First-principles data

Calculations on Cu4Zn2Si2Se5S3 [P1] with GGA-PBEsol (remark: doubtful) yield an εs of 11. With GGA-PBEsol, we obtain for the potassium gold phosphide K3Au3P2 [R-3m, rhombohedral] (remark: doubtful) an εs of 16. Calculations on Cs3RbTe2 [P-4m2] with r2SCAN+D3(BJ) yield an εs of 6. With GGA-PBEsol, we obtain for the cesium zinc phosphide CsZnP [P63/mmc, hexagonal] (remark: doubtful) an εs of 14. Calculations on delafossite CuAlO2 [R-3m] with GGA-PBEsol yield an εs of 10. In experiments on it, the static permittivity is 9.3 (single crystal, in the basal plane, infrared reflectance and fringe fit). Calculations on KBrF6 [R-3, rhombohedral] with GGA-PBEsol yield an εs of 10. With r²SCAN, we obtain for Cu2Al2S3Te [C2] (+2.25% biaxial strain in the (100) plane, other dimensions held) an εs of 9. Calculations on the sodium lithium lutetium sulfide NaLi2Lu3S6 [C2/m, monoclinic] with r²SCAN yield an εs of 18. Calculations on Cd3BeTeS3 [R3m, rhombohedral] with GAM (remark: doubtful) yield an εs of 11. With r2SCAN+D3(BJ), we obtain for wolframite-type NbScO4 (biaxially strained by +3% in the (001) plane) an εs of 25. Calculations on Cs3PS3 [R3m, rhombohedral] (uniaxial [1-100] strain of -1.5%) with r²SCAN yield an εs of 9. With GGA-PBEsol, we obtain for BaCd3Sn2O8 [Pm] (remark: doubtful) an εs of 16.